Simulation summary

Calculations on trigonal GST-147 with HSE06+D3 yield an atomic volume of 29 Å3/atom.
With r2SCAN+rVV10, we obtain for ScZr2Sb (space group Cmcm) an atomic volume of 23 Å3/atom.
With r2SCAN+rVV10, we obtain for RbBiS2 (space group R-3m) an atomic volume of 28 Å3/atom.
Calculations on Sm3GaO6 (space group Cmc2_1) with DFT (r2SCAN) yield an atomic volume of 14 Å3/atom. Experimentally, it has a volume of 14.28 Å³/atom (diffraction).
Calculations on TiVGeC (space group P-3m1) with DFT (r2SCAN) yield an atomic volume of 12 Å3/atom.
Calculations on Mn16Rh15AuSi16 (space group Cm) with DFT (r2SCAN) yield an atomic volume of 14 Å3/atom.
With DFT (r2SCAN), we obtain for Pd13Te3 (space group Fd-3m) an atomic volume of 16 Å3/atom. As measured, it has a volume of 15.88 Å³/atom (diffraction).
Calculations on LaRhGe (space group Pnma) with DFT (PBEsol) yield an atomic volume of 20 Å3/atom.
With DFT (r2SCAN), we obtain for YGa6 (space group P4/nbm) an atomic volume of 19 Å3/atom. When it is measured, the volume is 19.07 Å³/atom (diffraction).
Calculations on Cs16TeF15 (space group Fm-3m) with DFT (r2SCAN) yield an atomic volume of 26 Å3/atom.
With DFT (r2SCAN), we obtain for Co3Ga (space group Fm-3m) an atomic volume of 11 Å3/atom.
Calculations on Nd4Au5Zn3 (space group Pm) with DFT (r2SCAN) yield an atomic volume of 22 Å3/atom.
Calculations on BiInTe2 (space group R-3m) with DFT (r2SCAN) yield an atomic volume of 34 Å3/atom.
Calculations on Na5AgGe2S7 (space group C2/c) with DFT (r2SCAN) yield an atomic volume of 22 Å3/atom. Experimentally, it has a volume of 22.52 Å³/atom (296 K, diffraction).
Calculations on Sc7In3N2 (space group I4/mmm) with DFT (r2SCAN) yield an atomic volume of 19 Å3/atom.
Calculations on Ag40InSb7S32 (space group Cm) with r2SCANh yield an atomic volume of 21 Å3/atom.
With DFT (r2SCAN), we obtain for HZO (space group P2_1/c) an atomic volume of 13 Å3/atom.
With r2SCAN+rVV10, we obtain for zirconium nitride iodide (space group R-3m) an atomic volume of 21 Å3/atom.
With DFT (r2SCAN), we obtain for Hf2ZrSb (space group Cmcm) an atomic volume of 23 Å3/atom.
Calculations on ScIn2S4 (space group R-3m) with rev-vdW-DF2 yield an atomic volume of 24 Å3/atom.
Calculations on Ni3ZnSi2 (space group P1) with DFT (r2SCAN) yield an atomic volume of 11 Å3/atom.
With DFT (r2SCAN), we obtain for Fe2Co2Al7 (space group C2/m) an atomic volume of 13 Å3/atom.
Calculations on LaNi4B (space group P6/mmm) with r2SCAN+rVV10 yield an atomic volume of 13 Å3/atom. Measurements on it find a volume of 13.90 Å³/atom (diffraction).
Calculations on SiSe (space group Cmc21) with DFT (r2SCAN) yield an atomic volume of 26 Å3/atom.